{"compound": "TiCo3", "space_group": "I4/mmm, tetragonal", "method": "PET-OMat-S (machine-learned potential)", "V/N [Å^3/atom]": 12, "measured": "TiCo3 (Pm-3m): volume 11.38 Å³/atom (diffraction)"}
{"compound": "Ti2AgAl3", "space_group": "Cmmm", "method": "PBEsol", "V/N [Å^3/atom]": 16}
{"compound": "LiYF4", "space_group": "I4_1/a, tetragonal", "method": "SevenNet-l3i5+D3(BJ) (machine-learned potential)", "V/N [Å^3/atom]": 12, "measured": "volume 11.93 Å³/atom (diffraction)"}
{"compound": "Sr2InNbO6", "space_group": "P21/c", "method": "r²SCAN", "V/N [Å^3/atom]": 13, "measured": "volume 13.35 Å³/atom (diffraction)"}